DFT results

Al2Ge2O7 in P21/c, no. 14 was studied in DD-r2SCANH with spin-orbit coupling, where its calculated energy gap equals 7.40 eV. Within HSE06 hybrid DFT, K2Mg3SiP4 in Ibam, no. 72 is found to have a calculated energy gap of 2.28 eV. Ag2Ta4O11 in R-3c was studied in HSE06 hybrid DFT, where its calculated energy gap equals 4.15 eV. Experimentally, it has a band gap of 3.9 eV (powder). LaSiBO5 in P31, no. 144 was studied in r2SCAN meta-GGA, where its calculated energy gap equals 5.19 eV. Within an optimally tuned hybrid with spin-orbit coupling, stannite-type Cu2ZnSiTe4 is found to have a calculated energy gap of 1.06 eV. When it is measured, the band gap is 1.47 eV (tetragonal). Within r2SCAN meta-GGA, ScTi3N4 in Cmmm, no. 65 is found to have a calculated energy gap of 0.00 eV. Within QSGW, wurtzite zinc oxide in P63mc, no. 186 is found to have a calculated energy gap of 4.57 eV. As measured, ZnO (P63mc) has a band gap of 3.3 eV (hexagonal). InNbO4 in C2/m was studied in HSE06 hybrid DFT, where its calculated energy gap equals 5.05 eV. cubic yttria in Ia-3, no. 206 was studied in r2SCAN+rVV10, where its calculated energy gap equals 4.61 eV. Measurements on it find a band gap of 5.5 eV. Mg15HgZn16S32 in I-4m2 was studied in r2SCANh, where its calculated energy gap equals 3.64 eV. Within HSE06 hybrid DFT, LaSc3Te6 in P21/m, no. 11 is found to have a calculated energy gap of 0.49 eV. Within r2SCANh, calcium magnesium nitride (CaMg2N2) in P-3m1, no. 164 is found to have a calculated energy gap of 3.42 eV. Measurements on CaMg2N2 (P-3m1) find a band gap of 3.25 eV (powder, optical reflectance). Within r2SCAN meta-GGA, TlLuS2 in R-3m, no. 166 is found to have a calculated energy gap of 1.44 eV. Within HSE06 hybrid DFT, KZnP in P63/mmc is found to have a calculated energy gap of 1.68 eV. Within HSE06 hybrid DFT, Magnéli phase V5O9 is found to have a calculated energy gap of 1.46 eV. In experiments on it, the band gap is 0.2 eV. zinc-blende cadmium telluride was studied in HSE06 hybrid DFT, where its calculated energy gap equals 1.57 eV. As measured, CdTe (F-43m) has a band gap of 1.44 eV. Ba2GeSe in C2/m, no. 12 was studied in HSE06 hybrid DFT, where its calculated energy gap equals 0.00 eV. Within HSE06 hybrid DFT, BaVTeO6 in P-31c is found to have a calculated energy gap of 3.17 eV. Within r2SCAN+rVV10, LaIr2Ge2 in P4/nmm, no. 129 is found to have a calculated energy gap of 0.00 eV. As measured, it has a band gap of 0 eV (a metal, no gap). ScAsS in Pnma, no. 62 was studied in HSE06 hybrid DFT, where its calculated energy gap equals 0.00 eV. Within r2SCAN0, Ba3BiMg8(PO4)8 in P-1 is found to have a calculated energy gap of 3.45 eV. Within r2SCAN meta-GGA, CeNi2Si2 in I4/mmm, no. 139 is found to have a calculated energy gap of 0.00 eV. Experimentally, CeNi2Si2 (I4/mmm) has a band gap of 0 eV (a metal, no gap). BiIn3Te2 in P-3m1, no. 164 was studied in HSE06 hybrid DFT, where its calculated energy gap equals 0.00 eV. Within r2SCAN+rVV10, Na2AgAlP2 in Ibam, no. 72 is found to have a calculated energy gap of 1.52 eV. CdInPS in I212121, no. 24 was studied in HSE06 hybrid DFT, where its calculated energy gap equals 1.43 eV. Mg2ZnS3 in Cc, no. 9 was studied in HSE06 hybrid DFT, where its calculated energy gap equals 4.12 eV. Within r2SCAN+rVV10, BaAs2P in C2/m is found to have a calculated energy gap of 0.00 eV. Within HSE06 hybrid DFT, Mn2HfS6 in P-3m1, no. 164 is found to have a calculated energy gap of 0.18 eV. Mg26GeSe27 in Fm-3m, no. 225 was studied in r2SCANh, where its calculated energy gap equals 2.88 eV. Within QSGW, Y6WO12 in R-3, no. 148 is found to have a calculated energy gap of 6.22 eV. Within an optimally tuned hybrid with spin-orbit coupling, Lu2TiO5 in Cmcm, no. 63 is found to have a calculated energy gap of 5.43 eV. LaHf4N6 in C2/m, no. 12 was studied in r2SCAN meta-GGA, where its calculated energy gap equals 0.00 eV.